Simulation summary

PBE+D3(BJ) run on VPt3Se8 (space group P-3m1), +2% uniaxial strain along [1-100] finished: net magnetic moment μ = 0.1 μB per atom
HSE06@PBE run on HfSi2O6 (space group C222) finished: computed electronic band gap = 6.7 eV
DFT-PBE run on Tl3AsS3 (space group R3m) finished: computed direct gap E_g,dir = 0.770 eV
SevenNet-0 (machine-learned potential) run on Si6Ge5C (space group Cm), +1.8% shear strain between [001] and [010] finished: elastic strain energy = 0.580 meV/atom, τ = 0.529 GPa
SevenNet-l3i5 (machine-learned potential) run on NaCuO2 (space group Cmc21) finished: average volume per atom = 12 Å3/atom; vs measured: NaCuO2 (C2/m): volume 11.44 Å³/atom (diffraction)
r²SCAN+D3(BJ)-ATM run on ordered Ta0.4Nb0.6N (space group R-3m) (remark: doubtful: it includes the strain energy of another functional's geometry) finished: ΔE_f = -1.1 eV/atom
DFT-PBEsol run on Sr2TiNbO6 (space group P4/mmm), uniaxial strain ε = +1.2% along [001] finished: a = 3.954 Å, c = 8.011 Å, D_calc = 5.463 g/cm³, average nearest-neighbor distance = 2.130 Å, shortest Nb–X distance (X in the first shell) = 1.977 Å, longest center-to-vertex distance in the Nb coordination polyhedron = 2.013 Å
DFT-r2SCAN run on WMo5 (space group C2/m), (100) plane strained biaxially by +2% finished: density of electronic states g(E) within roughly 0.2 eV on either side of the Fermi level = 0.527 states/eV per atom, elastic strain energy = 16.91 meV/atom, average in-plane normal stress (+ tensile, − compressive) = 8.673 GPa
DFT-PBE run on HgZn3S4 (space group P3m1) (remark: without LO-TO splitting) finished: highest-frequency Γ mode without LO–TO splitting = 321 1/cm
DFT-PBEsol run on MoMnB4 (space group Pmmm) finished: D_calc = 6.627 g/cm³, average nearest-neighbor distance = 1.916 Å, a = 3.027 Å, b-axis lattice constant = 3.059 Å, c = 5.254 Å, ⟨d⟩ from the Mo site to its 12 NNs = 2.342 Å
DFT-r2SCAN run on nitratine (NaNO3), uniaxial strain ε = +0.5% along [11-20] finished: average strain perpendicular to the loading direction = -0.186 %
SevenNet-0 (machine-learned potential) run on Sc3Al2InN6 (space group C2/m), (001) plane strained biaxially by +3% finished: average volume per atom = 11 Å3/atom